DFT results

SevenNet-0 (machine-learned potential) run on MgSnN2 (P-6m2, hexagonal), O incorporated on the N sublattice (next to 3 Mg and 2 Sn), 1 in 16 finished: energy of substitution = -3.3 eV
BLYP run on PbCdSSe (R3m, rhombohedral) (remark: doubtful) finished: average electron effective mass = 0.17 m_e
PBEsol run on γ-Ni finished: magnetic moment = 0.6 μ_B/atom [expt.: saturation moment per atom = 0.6 μB (bulk)]
r2SCAN run on Mg3SeTe2 (I-4m2, tetragonal), Mn incorporated on the Mg sublattice (next to 2 Se and 2 Te), 16.7% Mn finished: a = 4.446 Å, cell parameter along the c axis = 18.69 Å, doped-site bond distance d_avg, averaged over the 4 nearest neighbours = 2.661 Å, volume change per atom = -0.752 %
PBE run on monoclinic ZrO2, Y incorporated on the Zr sublattice, 1 in 8 finished: a = 5.276 Å, lattice constant b = 5.263 Å, cell parameter along the c axis = 5.396 Å, doped-site bond distance d_avg, averaged over the 7 nearest neighbours = 2.290 Å, volume change per atom = 2.207 %
LDA run on fcc Ru, (311) facet, 13.5 Å film finished: work function φ = 4.8 eV [expt.: Ru (P63/mmc): work function = 4.52 eV (mean of literature values, surface cleanliness less certain)]
HSE06 run on ScCuS2 (P3m1, trigonal), (11-20) facet, 5.6 Å film finished: calculated direct band gap = 2.184 eV [expt.: bulk ScCuS2 (P3m1): smallest direct gap = 2.3 eV (optical absorption)]
PBE run on Ni6AlSi (P4/mmm, tetragonal) finished: mean atomic volume = 11 Å³/atom